First-principles data

compound; symmetry; system; theory; remark; result; experiment
Fr2RbBiF6; Fm-3m; -; PBEsol; -; ΔHf -2.6 eV per atom; -
Cd3SeTe2; #25; -; HSE06; -; calculated E_gap 1.3 eV; -
hexagonal La2O3; -; +0.75% uniaxial strain along [1-100]; HSE06; -; V/N 16 A^3/atom; unstrained La2O3 (Ia-3): volume = 18.62 Å³/atom (diffraction)
B20 AlPt; -; +1.2% uniaxial strain along [111]; MACE-MPA-0 (machine-learned potential); without LO-TO splitting; maximum zone-center phonon frequency (no LO-TO splitting) 302 cm⁻¹; -
ZrGeSb; P4/nmm; +2% uniaxial strain along [001]; HSE06; -; "average DOS within approximately ±0.2 eV of the Fermi level 0.287 states/eV per atom; ΔE vs. the undeformed cell 4.907 meV/atom; uniaxial normal stress (compression negative) 3.860 GPa"; -
Al2Co2Cu; #8; -; optB86b-vdW; -; net magnetization 0.3 Bohr magnetons per atom; -
AgNi2V; #123; -; r2SCAN+rVV10; -; average DOS within approximately ±0.2 eV of the Fermi level 0.930 states/eV per atom; -
BaCl2HgO2Sn; #8; on the lattice of SnPbHgO2Cl2; DD-r2SCANH; -; calculated E_gap 4.1 eV; -
tetragonal O3PbTi; #99; -1% biaxial strain in the (110) plane; r2SCAN; -; V/N 13 A^3/atom; unstrained O3PbTi (P4mm): volume = 12.66 Å³/atom (90 K, diffraction)
BeTe4Zn3; #6; -; HSE06; -; calculated minimum direct energy gap 2.601 eV; -
cinnabar (HgS); -; +1.5% shear strain between [0001] and [1-100]; MN15-L; -; calculated E_gap 2.2 eV; unstrained HgS (cinnabar (alpha), P3121): band gap = 2.1 eV (direct)
zinc-blende CdSe; F-43m; -; SCAN0; -; calculated E_gap 2.3 eV; band gap = 1.7 eV (sphalerite, 300 K, direct)
In2AlGaSe4; P1; -; WC; -; calculated minimum direct energy gap 0.722 eV; -
RbRhS2; #160; -; rev-vdW-DF2; -; ΔHf -0.9 eV per atom; -
LiIO3; P63; at 5 GPa; r2SCAN; -; relative volume change -9.786 %; -
cristobalite-type NOP; #24; +2% biaxial strain in the (010) plane; r2SCAN; without LO-TO splitting; maximum zone-center phonon frequency (no LO-TO splitting) 1306 cm⁻¹; -
CsF6GeLi; #149; -3% biaxial strain in the (0001) plane; SevenNet-l3i5 (machine-learned potential); without LO-TO splitting; maximum zone-center phonon frequency (no LO-TO splitting) 581 cm⁻¹; -
GaS4ScSr; #125; -; HSE06; -; ΔHf -1.6 eV per atom; -
CdS2Te3Zn4; #160; -; PBEsol; -; Debye characteristic temperature from elastic data 237.0 K; -
Cl2FRb; #123; +1% uniaxial strain along [100]; vdW-DF-C09; without LO-TO splitting; maximum zone-center phonon frequency (no LO-TO splitting) 433 cm⁻¹; -
1T-HfSe2; #164; -1% uniaxial strain along [0001]; r2SCAN+D3(BJ); -; "ΔE vs. the undeformed cell 0.360 meV/atom; uniaxial normal stress (compression negative) -0.395 GPa"; -
Ag2BaGaS4; #121; -; HSE06; -; calculated E_gap 0.0 eV; -
Al2GaN2Sb; #119; -; PBEsol; -; ΔHf -0.3 eV per atom; -
FePt; #51; -; HSEsol; -; V/N 14 A^3/atom; FePt (P4/mmm): volume = 13.70 Å³/atom (diffraction)